DFT results

Sr3PN in Cm by BLYP (remark: doubtful: it includes the strain energy of another functional's geometry) → mixing enthalpy with respect to C2/m Sr3N2 and C2/m Sr3P2 81.24 meV/atom
TaMoN in P4/nmm by r2SCAN meta-GGA → lattice parameter a 3.077 Å, c-axis length 7.816 Å, mass density 13.06 g/cm3, mean distance to the closest neighbouring atom 2.192 Å [expt.: a = 3.081, c = 7.8 Å (diffraction)]
Sc4YAlN6 in Amm2 by PET-OMat-S (machine-learned potential) → lowest zone-centre optic mode frequency (negative when imaginary) -181.4 cm⁻¹
Mg4VO5 in I4/m by PET-OMat-S (machine-learned potential) (remark: not the ground state) → shear modulus (VRH average) 109.5 GPa, Young's modulus E in the Hill approximation 261.5 GPa, stiffness matrix element C11 284.6 GPa, stiffness matrix element C12 72.33 GPa, stiffness matrix element C13 72.19 GPa, stiffness matrix element C33 279.7 GPa